Calculated properties

r²SCAN gives barium gold aluminum germanide (BaAu2AlGe) (F222) an a-axis lattice constant of 6.429 angstrom, a b-axis length of 6.428 angstrom, a unit cell dimension c of 11.17 angstrom, a density of 9.076 g/cm^3, an average nearest-neighbor distance of 2.803 angstrom and an average distance between Al and its 4 nearest neighbours of 2.617 angstrom.
r²SCAN gives AlB3P2As2 (P3m1) (under biaxial strain of -2% in the (0001) plane) an a-axis lattice constant of 3.337 angstrom, a unit cell dimension c of 11.73 angstrom, a density of 3.980 g/cm^3, an average nearest-neighbor distance of 2.048 angstrom, a shortest B–X distance (X in the first shell) of 1.976 angstrom and a longest center-to-vertex distance in the B coordination polyhedron of 2.076 angstrom.
r²SCAN predicts that InGaN2 (R3m) has an a-axis lattice constant of 3.360 angstrom, a unit cell dimension c of 16.59 angstrom, a density of 6.531 g/cm^3, an average nearest-neighbor distance of 1.997 angstrom, a shortest In–X distance (X in the first shell) of 2.110 angstrom and a longest center-to-vertex distance in the In coordination polyhedron of 2.174 angstrom.
PBEsol gives cesium sodium lithium telluride (Cs2NaLiTe2) (P-4m2) an a-axis lattice constant of 5.148 angstrom, a unit cell dimension c of 8.327 angstrom, a density of 4.145 g/cm^3 and an average nearest-neighbor distance of 3.294 angstrom.
r²SCAN predicts that platinum boride (PtB) (C2/m) has an a-axis lattice constant of 5.333 angstrom, a b-axis length of 3.082 angstrom, a unit cell dimension c of 5.941 angstrom, a density of 14.68 g/cm^3, an average nearest-neighbor distance of 2.076 angstrom and an average distance between Pt and its 4 nearest neighbours of 2.127 angstrom. When PtB (hexagonal, P63/mmc) is measured, the density is 17.25 g/cm³ (theoretical density).
r²SCAN predicts that K3La3S3Te2Se (Cm) has an a-axis lattice constant of 7.703 angstrom, a b-axis length of 13.34 angstrom, a unit cell dimension c of 8.100 angstrom, a density of 4.057 g/cm^3, an average nearest-neighbor distance of 3.073 angstrom and an interaxial angle β in the conventional cell of 108.5 deg.
r2SCAN+D3(BJ) predicts that SnSiSSe3 (Cm) has an a-axis lattice constant of 6.247 angstrom, a b-axis length of 3.608 angstrom, a unit cell dimension c of 12.28 angstrom, a density of 4.990 g/cm^3, an average nearest-neighbor distance of 2.547 angstrom and an average distance between Si and its 6 nearest neighbours of 2.506 angstrom.
r²SCAN predicts that InGa5As5Sb (P3m1) has an a-axis lattice constant of 4.101 angstrom, a unit cell dimension c of 20.36 angstrom, a density of 5.372 g/cm^3 and an average nearest-neighbor distance of 2.488 angstrom.
r²SCAN gives Ga3AlP2As2 (P3m1) (+2.4% uniaxial strain along [1-100]) an a-axis lattice constant of 3.987 angstrom, a unit cell dimension c of 12.89 angstrom, a density of 4.259 g/cm^3, an average nearest-neighbor distance of 2.395 angstrom, a shortest Al–X distance (X in the first shell) of 2.396 angstrom and a longest center-to-vertex distance in the Al coordination polyhedron of 2.466 angstrom.
PBEsol predicts that sodium cadmium tin bromide (Na2CdSnBr6) (R3) has an a-axis lattice constant of 7.310 angstrom, a unit cell dimension c of 19.59 angstrom, a density of 4.158 g/cm^3 and an average nearest-neighbor distance of 2.814 angstrom.
r²SCAN predicts that In2GeTe (I-42d) (under biaxial strain of -0.8% in the (001) plane) has an a-axis lattice constant of 6.343 angstrom, a unit cell dimension c of 12.92 angstrom, a density of 5.491 g/cm^3, an average nearest-neighbor distance of 2.693 angstrom, a shortest In–X distance (X in the first shell) of 2.612 angstrom and a longest center-to-vertex distance in the In coordination polyhedron of 2.935 angstrom.
r²SCAN predicts that LiRhS2 (P-3m1) has an a-axis lattice constant of 3.563 angstrom, a unit cell dimension c of 5.717 angstrom, a density of 4.597 g/cm^3, an average nearest-neighbor distance of 2.452 angstrom, a shortest Rh–X distance (X in the first shell) of 2.393 angstrom and a longest center-to-vertex distance in the Rh coordination polyhedron of 2.393 angstrom.
r2SCAN+D3(BJ) predicts that BiSb3STe5 (Pm) (-1.2% uniaxial strain along [001]) has an a-axis lattice constant of 7.356 angstrom, a b-axis length of 4.251 angstrom, a unit cell dimension c of 10.43 angstrom, a density of 6.494 g/cm^3, an average nearest-neighbor distance of 2.920 angstrom and a shortest Bi–X distance (X in the first shell) of 2.943 angstrom.
r²SCAN predicts that chalcostibite CuSbS2 has an a-axis lattice constant of 6.083 angstrom, a b-axis length of 3.792 angstrom, a unit cell dimension c of 14.56 angstrom, a density of 4.933 g/cm^3, an average nearest-neighbor distance of 2.328 angstrom and a shortest Cu–X distance (X in the first shell) of 2.282 angstrom. As measured, it has a = 6.021, b = 3.802, c = 14.501 Å (orthorhombic chalcostibite, powder XRD, on the paper's own axes) and a density of 5.01 g/cm³ (chalcostibite, calculated from X-ray cell).
r²SCAN predicts that Ba4N2HI (R-3m) (uniaxial strain ε = +0.75% along [0001]) has an a-axis lattice constant of 4.109 angstrom, a unit cell dimension c of 45.99 angstrom, a density of 5.224 g/cm^3, an average nearest-neighbor distance of 2.934 angstrom, a shortest I–X distance (X in the first shell) of 3.650 angstrom and a longest center-to-vertex distance in the I coordination polyhedron of 3.650 angstrom.
r²SCAN predicts that Mn3Si4 (I4/mmm) has an a-axis lattice constant of 2.869 angstrom, a unit cell dimension c of 18.39 angstrom, a density of 6.082 g/cm^3 and an average nearest-neighbor distance of 2.357 angstrom.
rVV10 gives Ti2Sn3S7Se3 (P3m1) (uniaxial strain ε = -0.75% along [11-20]) an a-axis lattice constant of 3.678 angstrom, a unit cell dimension c of 29.61 angstrom, a density of 4.393 g/cm^3, a longest center-to-vertex distance in the S coordination polyhedron of 2.614 angstrom and a ⟨ε_⊥⟩ of 0.225 %.
r²SCAN predicts that VWP2 (Pmc21) has an a-axis lattice constant of 3.236 angstrom, a b-axis length of 6.159 angstrom, a unit cell dimension c of 5.594 angstrom, a density of 8.837 g/cm^3 and an average nearest-neighbor distance of 2.384 angstrom.
r²SCAN gives tin selenide (Sn3Se4) (C2/m) an a-axis lattice constant of 15.49 angstrom, a b-axis length of 4.030 angstrom, a unit cell dimension c of 6.997 angstrom, a density of 5.691 g/cm^3, an average nearest-neighbor distance of 2.815 angstrom and an interaxial angle β in the conventional cell of 116.1 deg.
r²SCAN predicts that ZrAuAl intermetallic (Cmcm) has an a-axis lattice constant of 4.433 angstrom, a b-axis length of 7.670 angstrom, a unit cell dimension c of 6.497 angstrom, a density of 9.476 g/cm^3, an average nearest-neighbor distance of 2.715 angstrom and an average distance between Zr and its 14 nearest neighbours of 3.061 angstrom.
PBEsol predicts that Ga5N3As2 (R3m) has an a-axis lattice constant of 3.485 angstrom, a unit cell dimension c of 43.92 angstrom, a density of 5.830 g/cm^3 and an average nearest-neighbor distance of 2.070 angstrom.
PBEsol predicts that CsCl2 (C2/m) has an a-axis lattice constant of 20.91 angstrom, a b-axis length of 4.707 angstrom, a unit cell dimension c of 4.707 angstrom, a density of 2.997 g/cm^3, an average nearest-neighbor distance of 2.754 angstrom and an interaxial angle β in the conventional cell of 102.8 deg.
HSE06 predicts that lead cadmium zinc selenide (PbCd2ZnSe4) (Pm) (under biaxial strain of +1.2% in the (001) plane) has an a-axis lattice constant of 7.533 angstrom, a b-axis length of 4.315 angstrom, a unit cell dimension c of 7.286 angstrom, a density of 5.731 g/cm^3, an average nearest-neighbor distance of 2.602 angstrom and a shortest Zn–X distance (X in the first shell) of 2.446 angstrom.
r²SCAN gives w-BN (P63mc) (-1.2% uniaxial strain along [11-20]) an a-axis lattice constant of 2.542 angstrom, a unit cell dimension c of 4.214 angstrom, a density of 3.519 g/cm^3, an average nearest-neighbor distance of 1.552 angstrom, a shortest B–X distance (X in the first shell) of 1.552 angstrom and a longest center-to-vertex distance in the B coordination polyhedron of 1.578 angstrom. In experiments on unstrained BN (w-BN, P63mc), a = 2.55, c = 4.213 Å (298 K, X-ray structural analysis). In experiments on unstrained BN (wurtzite, P63mc), the density is 3.487 g/cm³.
HSE06 predicts that Hg3Te2Cl2 (I213) has an a-axis lattice constant of 9.575 angstrom, a density of 7.021 g/cm^3 and an average nearest-neighbor distance of 2.777 angstrom. Experiment gives it a = 9.33 Å (cubic) and a density of 7.12 g/cm³ (powder).
r²SCAN predicts that Ge3Si2C (Imm2) has an a-axis lattice constant of 3.688 angstrom, a b-axis length of 11.01 angstrom, a unit cell dimension c of 5.206 angstrom, a density of 4.495 g/cm^3, an average nearest-neighbor distance of 2.089 angstrom and an average distance between Ge and its 2 nearest neighbours of 2.287 angstrom.
r²SCAN gives ZnAlPSe (R3m) (+1.6% biaxial strain in the (0001) plane) an a-axis lattice constant of 3.983 angstrom, a unit cell dimension c of 19.17 angstrom, a density of 3.826 g/cm^3, an average nearest-neighbor distance of 2.378 angstrom, a shortest Zn–X distance (X in the first shell) of 2.337 angstrom and a longest center-to-vertex distance in the Zn coordination polyhedron of 2.481 angstrom.
r²SCAN gives Sr2Lu2Cu2Se3S3 (Cm) (+3% uniaxial strain along [010]) an a-axis lattice constant of 13.13 angstrom, a b-axis length of 4.080 angstrom, a unit cell dimension c of 10.21 angstrom, a density of 5.986 g/cm^3, an average nearest-neighbor distance of 2.540 angstrom and a shortest Lu–X distance (X in the first shell) of 2.673 angstrom.
r²SCAN predicts that orthorhombic LaTaO4 (under biaxial strain of -2.4% in the (010) plane) has an a-axis lattice constant of 3.857 angstrom, a b-axis length of 15.10 angstrom, a unit cell dimension c of 5.513 angstrom, a density of 7.942 g/cm^3, an average nearest-neighbor distance of 2.016 angstrom and a shortest O–X distance (X in the first shell) of 1.897 angstrom. Experiment gives LaTaO4 (Cmc21) a = 3.931, b = 14.793, c = 5.618 Å (diffraction, on the paper's own axes).
r²SCAN gives Ga2AlBSb4 (P3m1) (under biaxial strain of +2% in the (0001) plane) an a-axis lattice constant of 4.257 angstrom, a unit cell dimension c of 13.84 angstrom, a density of 5.078 g/cm^3, an average nearest-neighbor distance of 2.544 angstrom, a shortest Ga–X distance (X in the first shell) of 2.628 angstrom and a longest center-to-vertex distance in the Ga coordination polyhedron of 2.662 angstrom.
r²SCAN gives cesium lithium thallium chloride (Cs2LiTlCl6) (Fm-3m) an a-axis lattice constant of 10.44 angstrom, a density of 4.026 g/cm^3, an average nearest-neighbor distance of 2.825 angstrom, a shortest Li–X distance (X in the first shell) of 2.613 angstrom and a longest center-to-vertex distance in the Li coordination polyhedron of 2.613 angstrom.
r²SCAN gives Sn2CN4 (Aea2) (uniaxial strain ε = -1.2% along [001]) an a-axis lattice constant of 6.244 angstrom, a b-axis length of 15.14 angstrom, a unit cell dimension c of 5.572 angstrom, a density of 3.851 g/cm^3, an average nearest-neighbor distance of 1.672 angstrom and a shortest N–X distance (X in the first shell) of 1.215 angstrom.